Crystal & Space group & System & Theory & Remark & Result & experiment \\
\hline
PdTe2 & P-3m1 & Ag substituting for Pd, 1 in 9 & PET-OMat-S (machine-learned potential) & - & substitution energy 1.13 eV & - \\
Ta4Ir5 & I4/mmm & - & TM & - & calculated band gap 0.00 eV & - \\
(100) orthorhombic Sr2MgSb2 surface & Cmc2_1, #36 & 7.1 Å film & hybrid DFT (HSE06) & - & calculated smallest direct gap 0.762 eV & - \\
(110) cubic NiBi2 surface & Pa-3, #205 & 4.6 Å film & vdW-DF3-opt1 & doubtful: the average over energy may be far from the value at the Fermi level itself, and can even change the other way & density of states within about 0.4 eV of the Fermi level 0.586 states/eV per atom & - \\
(10-10) trigonal LaVN2 surface & P3_121, #152 & 11.2 Å film & DFT (LDA) & doubtful: it includes the strain energy of another functional's geometry & surface energy 1.89 J/m2 & - \\
pyrite-type PbO2 & Pa-3, #205 & substitutional Sn on the Pb site (Sn_Pb), 1 in 16 & AM05 & doubtful: it includes the strain energy of another functional's geometry & substitution energy -2.30 eV & - \\
(100) orthorhombic CaYZn4 surface & Immm, #71 & 8.8 Å film & PET-OMat-S (machine-learned potential) & - & surface energy 0.96 J/m2 & - \\
trigonal Sc4Ga2CN & P-3m1, #164 & neutral H interstitial defect (H_i), 32-atom cell, from the pure elements & hybrid DFT (HSE06) & doubtful: it includes the strain energy of another functional's geometry & defect formation energy -0.42 eV & - \\
(100) tetragonal PuOCl surface & P4/nmm, #129 & 5.9 Å film & DFT (r2SCAN) & - & largest spin moment on one atom 4.991 μB & - \\
Cu4InGaAl2S8 & Amm2 & - & hybrid DFT (HSE06) & - & onset of strong absorption (10 per μm) 3.675 eV; reflectance at 589 nm 19.05 %; refractive index at 589 nm 2.548; extinction coefficient at 589 nm 0.028; refractive index at 193 nm 2.695; extinction coefficient at 193 nm 1.653 & - \\
(11-20) rhombohedral MnHgSe2 surface & R-3m, #166 & 10.0 Å film & DFT-PBEsol & - & net moment 0.45 μB/atom & - \\
orthorhombic ScAsTe & Pnma, #62 & - & hybrid DFT (HSE06) & - & calculated band gap 0.52 eV & - \\
hexagonal La3CuGeS7 & P6_3, #173 & substitutional P on the S site (P_S) (site 2 of 3), 1 in 14 & SevenNet-0 (machine-learned potential) & - & substitution energy 2.08 eV & - \\
Sc2Ni6B & Fm-3m & Ga substituting for B, 1 in 4 & hybrid DFT (HSE06) & - & substitution energy 1.36 eV & - \\
orthorhombic BaAu2GaGe & Cmme, #67 & substitutional In on the Ga site (In_Ga), 1 in 6 & DFT-PBEsol & - & substitution energy 0.14 eV & - \\
(010) orthorhombic NbCuSn surface & Pnma, #62 & 5.8 Å film & r²SCAN+D3(BJ)-ATM & - & density of states within about 0.2 eV of the Fermi level 0.551 states/eV per atom & - \\
SrCa4O5 & C2/m & P substituting for O (next to 4 Ca and 2 Sr), 1 in 15 & SCAN+rVV10 & - & net spin moment of the cell 1 μB; largest spin moment on one atom 0.345 μB & - \\
orthorhombic BaSe2Mo2O11 & Cmc2_1, #36 & neutral O vacancy (V_O) (site 2 of 6), 32-atom cell & DFT (r2SCAN) & - & mean outward shift of the defect site's first shell of neighbours 0.162 Å; largest shift of a host atom 0.237 Å & - \\
K2YBiS4 & P2/m & Cd substituting for Bi, 1 in 4 & hybrid DFT (HSE06) & - & calculated widest gap near the Fermi level 3.083 eV; calculated gap between filled and empty levels 0.000 eV & - \\
cubic Fr2KAlCl6 & Fm-3m, #225 & - & N12-SX & - & calculated band gap 6.11 eV & - \\
trigonal Fe9AlGa2 & P-3m1, #164 & - & SevenNet-l3i5 (machine-learned potential) & - & shear modulus (Hill average) 57.63 GPa; Young's modulus (Hill average) 156.7 GPa; highest zone-centre vibration of the computed cell 321.1 cm⁻¹; energy of mixing from Fe3Ga and Fe3Al in the Pm-3m structure -3.540 meV/atom; Poisson's ratio (Hill average) 0.359; longitudinal speed of sound in a polycrystal 5.879 km/s & - \\
(110) cubic Y2RhPd surface & Fm-3m, #225 & 4.8 Å film & hybrid DFT (HSE06) & - & calculated band gap 0.00 eV & - \\
Y2Pt4InAl & P-3m1 & (10-10) surface, 7.7 Å film & DFT (r2SCAN) & - & work function 3.85 eV & - \\
Zr3Fe2Cu & P4/mmm & (110) surface, 6.6 Å film & PET-OMat-S (machine-learned potential) & - & surface energy 1.63 J/m2 & - \\
rhombohedral Nb2V3Fe & R-3m, #166 & substitutional Mo on the Fe site (Mo_Fe), 1 in 4 & MACE-MPA-0 (machine-learned potential) & - & substitution energy 0.18 eV & - \\
tetragonal TiRh4Zn2Ga & P4/mmm, #123 & - & DFT-PBEsol & - & density of states within about 0.4 eV of the Fermi level 0.252 states/eV per atom & - \\
Au13Cu3 & Amm2 & neutral Au vacancy (site 6 of 7), 32-atom cell & DFT (r2SCAN) & - & mean outward shift of the defect site's first shell of neighbours -0.059 Å; largest shift of a host atom 0.149 Å & - \\
orthorhombic Rh2Si & Pnma, #62 & substitutional Sn on the Si site (Sn_Si), 1 in 8 & DFT (r2SCAN) & - & density of states within about 0.4 eV of the Fermi level 0.646 states/eV per atom & - \\
MgRh3In2 & P4/mmm & (110) surface, 6.7 Å film & DFT-PBEsol & - & work function 4.57 eV & - \\
VSe2 & Cmce & sheet, 4 layers & v2-sregTM & - & work function 5.50 eV & VSe2 (P-3m1): work function 5 eV (film, 1 layer, 300 K, synchrotron photoemission) \\
Y4PdZn2Al & R-3m & (10-10) surface, 4.3 Å film & DFT (LDA) & - & density of states within about 0.2 eV of the Fermi level 1.273 states/eV per atom & - \\
(001) orthorhombic RbAu2PSe4 surface & I222, #23 & 13.1 Å film & PBEsol+D3(BJ) & doubtful: it includes the strain energy of another functional's geometry & surface energy 0.42 J/m2 & - \\